First-principles data

| Formula | Space group | Case | Theory | Remark | Mean atomic volume [Å^3/atom] | lab value |
|---|---|---|---|---|---|---|
| LuMoO4F | P-1 | - | HSE06 | - | 15.9 | - |
| Po<sub>3</sub>TeSe<sub>8</sub> | C2, monoclinic | - | rVV10 | - | 29.7 | - |
| CuAl<sub>5</sub> | P-3m1, trigonal | - | PET-OMat-S (machine-learned potential) | - | 15.5 | - |
| H<sub>3</sub>BOF<sub>4</sub> | P-1, triclinic | - | PET-OMAD-S+D3(BJ) (machine-learned potential) | - | 9.5 | volume = 9.84 Å³/atom (diffraction) |
| Mg<sub>4</sub>LaSi<sub>3</sub> | P4/mmm, tetragonal | - | PET-MAD-S 1.6 (machine-learned potential) | - | 21.3 | - |
| InAl<sub>2</sub>BP<sub>4</sub> | R3m, rhombohedral | under 4 GPa pressure | PBEsol+D3 | - | 18.6 | - |
| SiP | C2/m | +1.5% uniaxial strain along [010] | HSE06+D3(BJ) | - | 19.2 | unstrained SiP (Cmc21): volume = 20.64 Å³/atom (293 K, diffraction) |
| InGa<sub>2</sub>BSb<sub>3</sub>P | Cm, monoclinic | +2% (010) biaxial strain | PBEsol | - | 25.5 | - |
| ScPtZn<sub>2</sub> | Fm-3m, cubic | - | r2SCAN | - | 15.2 | - |
| CuSi<sub>2</sub>P<sub>3</sub> | Imm2, orthorhombic | under 6 GPa pressure | SOGGA | - | 16.7 | - |
| BaPtAlSn<sub>2</sub> | Imm2, orthorhombic | - | r2SCAN | - | 25.4 | - |
| Ge<sub>7</sub>C | Cm, monoclinic | - | SevenNet-0 (machine-learned potential) | doubtful: it relaxed to a cell whose proportions differ from the given one's by over 8% | 19.8 | - |
| NbMo<sub>2</sub> | Cmme, orthorhombic | - | r2SCAN+SOC | - | 16.4 | - |
| Ba2C | P4/nmm | - | PBEsol+D3(BJ) | - | 42.5 | - |
| TaNb<sub>2</sub>SiC<sub>4</sub> | P3m1, trigonal | - | r2SCAN | - | 13.2 | - |
| Mg4Hg3S6Se | R3m | at 1 GPa | PBEsol | - | 23.8 | - |